| formula | space group | case | method | remark | result | experimental value |
|---|---|---|---|---|---|---|
| CoNi3GeSi3 | Pm | - | MACE-MPA-0 (machine-learned potential) | - | bulk modulus 164 GPa | - |
| cubic perovskite barium iridium trioxide | - | - | r2SCAN meta-GGA | - | mean density of states in a window of roughly ±0.2 eV centred on E_F 0.659 states/eV per atom; spin polarisation near the Fermi level -56.61 % | - |
| MgZn5S6 | P3m1 | - | DFT (PBE) | - | theoretical direct band gap 2.244 eV | - |
| WMoO6 | P4/mmm | pressure: 9 GPa | DFT (PBE) | - | lattice constant a 5.344 Å; unit cell dimension c 3.779 Å; mass density 5.781 g/cm³; ⟨d_NN⟩ 1.886 Å; d_min(W–first shell) 1.890 Å; first-shell W bond distance (max.) 1.895 Å | - |
| Au3Cu3Sn5In | P3m1 | - | LAK | doubtful: it includes the strain energy of another functional's geometry | E_f 0.05 eV per atom | - |
| W3GeSi5 | Fmm2 | pressure: 7.5 GPa | DFT (PBEsol) | doubtful | mean density of states in a window of roughly ±0.2 eV centred on E_F 0.089 states/eV per atom | - |
| wurtzite gallium monophosphide | P6_3mc | -0.5% uniaxial deformation along [11-20] | SevenNet-0+D3(BJ) (machine-learned potential) | without LO-TO splitting | highest Γ-point phonon frequency 329 cm⁻¹ | unstrained GaP (zinc blende, F-43m): highest zone-centre phonon = 367.3 cm⁻¹ (300 K, Raman scattering) |
| Ba2SrTi3O9 | Amm2 | biaxial ε_∥ = -1.2%, (001) plane | DFT (PBEsol) | - | strain energy E_s 4.288 meV/atom; mean in-plane stress (negative in compression) -4.550 GPa | - |
| Sc4Al3N7 | R-3m | +2% biaxial strain in the (0001) plane | MACE-MPA-0+D3(BJ) (machine-learned potential) | - | strain energy E_s 13.12 meV/atom; mean in-plane stress (negative in compression) 10.20 GPa | - |
| hafnium nitride iodide | - | two-dimensional structure | revPBE | - | E_vac − E_CBM 3.96 eV | - |
| K2MgMnF6 | P4/mmm | - | PBE+U | - | net magnetization 0.00 μ_B/atom | - |
| Ge2SbGaSe5 | P3m1 | - | r2SCAN+rVV10 | doubtful: it includes the strain energy of another functional's geometry | E_f -0.29 eV per atom | - |
| TiSnTaS6 | - | two-dimensional structure | DFT (PBEsol) | doubtful | vacuum work function 5.63 eV | - |
| CdHgSe2 | P-4m2 | - | DFT (PBEsol) | - | relative energy vs. the P3m1 polymorph -1.63 meV/atom | - |
| α-trisilicon tetranitride | P31c | biaxial ε_∥ = -1.5%, (0001) plane | GFN1-xTB (tight binding) | - | strain energy E_s 5.686 meV/atom; mean in-plane stress (negative in compression) -5.344 GPa | - |
| Na2ScBiSb | P4/nmm | biaxial ε_∥ = +0.8%, (001) plane | DFT (PBEsol) | doubtful | strain energy E_s 1.035 meV/atom | - |
| TaVTe8 | P422 | +3.6% biaxial strain in the (110) plane | SCAN | - | theoretical energy band gap 0.00 eV | - |
| B20 MnSi | P213 | -1.5% biaxial strain in the (001) plane | DFT-LDA | - | net magnetization 0.30 μ_B/atom | unstrained MnSi (B20, P213): saturation moment per atom = 0.2 μB (spontaneous moment per Mn; helimagnetic in zero field) |
| Ga2AlAs2Sb | P3m1 | +1.5% uniaxial strain along [11-20], other dimensions held | r2SCAN meta-GGA | without LO-TO splitting | highest Γ-point phonon frequency 332 cm⁻¹ | - |
| PbHfO2S | P4/mmm | pressure: 3 GPa | DFT (PBE) | - | volume per atom 17.3 Å3/atom | - |
| HAlO2 | Pmn21 | - | DFT (PBE) | without LO-TO splitting | highest Γ-point phonon frequency 2506 cm⁻¹ | HAlO2 (boehmite, orthorhombic, Cmc21): highest zone-centre phonon = 3290 cm⁻¹ (powder, 300 K, FTIR) |
| In2Bi | Fd-3m | - | DFT (PBE) | - | mean density of states in a window of roughly ±0.2 eV centred on E_F 0.625 states/eV per atom | - |
| ZnFeF5 | P-1 | - | PBE+U | - | highest spin moment of any atom 4.430 Bohr magnetons | - |
| Cu2In2SSe3 | C2 | - | rSCAN | doubtful: the gap is so narrow that the bands may be inverted | average electron effective mass 0.04 mₑ | - |